Calculated properties

compound  symmetry  case  theory  calculated minimum vertical band gap [eV]  experiment
TiGeSi2O8  Immm  -  WC  1.610  -
Cd2Be4SOTe4  C2  -  mBJ  1.581  -
orthorhombic ordered Si0.5Ge0.5  No. 51  under 3 GPa pressure  r2SCAN meta-GGA  0.747  -
rhombohedral KBe2BO3F2  No. 155  (10-10) biaxial strain, ε_∥ = -2.25%, ε_⊥ = 0  HSE06 hybrid DFT  8.309  unstrained KBe2BO3F2 (R32): optical gap = 8.43 eV (UV absorption edge)
trigonal RbCdYF6  No. 149  -  r2SCANh  6.875  -
monoclinic Sr2Ca2Mg2AsP3  No. 8  [001]–[010] shear strain: +2.25%  r2SCAN meta-GGA  1.696  -
Sc2GaAlN4  P3m1  -  DFT (PBEsol)  2.807  -
monoclinic Ga2Al4PNAs4  No. 8  [001]–[010] shear strain: +3%  DSH  1.149  -